Benchmark for TmPt2Si2 (I4/mmm)

Volume
- lab: 16.73 Å³/atom (diffraction)
- calculated, r2SCAN meta-GGA: 16.8 Å³/atom